Computed values

Task: estimate the DFT (LDA) result for Mo6AlPt (Pm-3) (1 + 1 superlattice) (remark: doubtful: it includes the strain energy of another functional's geometry).
Answer: formation energy -0.18 eV per atom

Task: estimate the DFT-r2SCAN result for HfZrIr3Ni3 (Pmm2) (1 + 1 superlattice).
Answer: density of states within about 0.4 eV of the Fermi level 0.745 states/eV per atom

Q: What does PET-OMat-S (machine-learned potential) give for an atomically thin sheet of Ni2SnTe2 (remark: doubtful: it includes the strain energy of another functional's geometry)?
A: The formation energy is -0.25 eV per atom.

Q: What does PET-OMAD-S (machine-learned potential) give for Ir2SiGeP2 (Pm, #6) (1/1 SL)?
A: The volume is 15.3 Å³ per atom.

Task: estimate the rev-vdW-DF2 result for SnSe (P21/m) (remark: doubtful: the gap is so narrow that the bands may be inverted).
Answer: mean electron effective mass 0.19 electron masses

Task: estimate the PET-OMAD-S (machine-learned potential) result for AlInB4 (Pmmm, #47) (1/1 SL).
Answer: volume 10.1 Å³ per atom

Task: estimate the DFT-r2SCAN result for Ti4Ni3Pt3 (C2/m, #12) (2/2 SL).
Answer: formation energy -0.70 eV per atom

As measured, CuScO2 (R-3m) has a volume of 12.75 Å³/atom (diffraction).
Q: What does DFT-r2SCAN give for delafossite CuScO2 (R-3m, #166)?
A: The volume is 12.8 Å³ per atom.

Q: What does SevenNet-l3i5 (machine-learned potential) give for NaLiB2C2 (P-6m2, #187) (2/2 SL)?
A: The shear modulus (Hill average) is 102.1 GPa, the Young's modulus (Hill average) is 246.5 GPa, the Poisson's ratio (Hill average) is 0.207, the longitudinal speed of sound in a polycrystal is 10.68 km/s, the transverse speed of sound in a polycrystal is 6.492 km/s and the elastic Debye temperature is 1041 K.

Q: What does DFT-r2SCAN give for Hf2Ta2InGa (P2/m, #10) (1/1 SL)?
A: The mean distance from Ta to its 10 nearest neighbours is 2.958 Å and the mean distance from Hf to its 10 nearest neighbours is 3.015 Å.

Q: What does DFT (LDA) give for CuInSeS (Pmm2, #25) (1/1 SL)?
A: The formation energy is -0.52 eV per atom.

Task: estimate the DFT-PBEsol result for YLuAg2Te4 (P-3m1) (2 + 2 superlattice).
Answer: volume 26.9 Å³ per atom